Simulation summary

## FrBiBr6 in R-3, +2.25% biaxial strain in the (11-20) plane
r2SCAN results
volume: 38.5 Å3/atom

## MgZn3O4 in P-4m2, +1% isotropic strain within the (001) plane
PBEsol results
volume: 11.9 Å3/atom

## Ba2SeH2 in P-3m1
MACE-MPA-0 (machine-learned potential) results
volume: 27.7 Å3/atom

## spinel CdV2O4
r²SCAN+rVV10 results
remark: not the ground state
volume: 11.5 Å3/atom
measured: volume 11.74 Å³/atom (diffraction)

## Pt2Te in P63/mmc, +3% uniaxial strain along [1-100]
CHGNet 0.3.0 (machine-learned potential) results
volume: 20.0 Å3/atom

## WZ indium phosphide, -1.6% isotropic strain within the (11-20) plane
Vashishta (force field) results
volume: 25.4 Å3/atom
measured: unstrained InP (F-43m): volume 25.41 Å³/atom (diffraction)

## KNaLiAsS4 in I-4
LDA results
volume: 22.0 Å3/atom

## H4GeNCl3 in R3, at 1 GPa
r²SCAN+rVV10 results
volume: 16.1 Å3/atom

## HfV3P2 in I4mm
r²SCAN+SOC results
volume: 13.9 Å3/atom

## HfPtNi2 in P4/mmm
LDA results
volume: 13.3 Å3/atom

## RbMnSe2 in I-4m2
HSE06 results
volume: 29.2 Å3/atom

## Pd3Cu2AuIn6 in R-3
PBEsol results
volume: 19.8 Å3/atom

## KTO in Pm-3m
PET-OMAD-S (machine-learned potential) results
volume: 12.7 Å3/atom
measured: volume 12.69 Å³/atom (298 K, diffraction)

## rhodium metal in P6_3/mmc
MEAM (force field) results
volume: 13.7 Å3/atom
measured: Rh (Fm-3m): volume 13.75 Å³/atom (diffraction)

## H3F2 in P1, at 3 GPa
LDA results
volume: 7.4 Å3/atom

## magnesium orthotitanate in P-3m1
r²SCAN+D3(BJ)-ATM results
volume: 11.2 Å3/atom

## Sr2SSe in P4/mmm, -2.25% isotropic strain within the (110) plane
PBEsol results
volume: 27.1 Å3/atom

## SnGeO4 in Cmmm
HSE06 results
volume: 10.6 Å3/atom

## Bi2Pd in C2/m
PET-MAD-S 1.6 (machine-learned potential) results
volume: 25.8 Å3/atom
measured: Bi2Pd (I4/mmm): volume 24.46 Å³/atom (diffraction)

## LiIrGa2 in Fm-3m
PBEsol results
volume: 13.6 Å3/atom
measured: volume 13.53 Å³/atom (diffraction)

## RuPt2Zn in P4/mmm
r2SCAN results
volume: 14.4 Å3/atom

## HfTiAu2 in P4mm, -1.5% biaxial strain in the (001) plane
HSE12 results
volume: 17.8 Å3/atom

## Mg4AgCu in I422
TM results
volume: 18.8 Å3/atom

## InAlSb2 in Cmmm
PET-OMAD-S (machine-learned potential) results
volume: 25.9 Å3/atom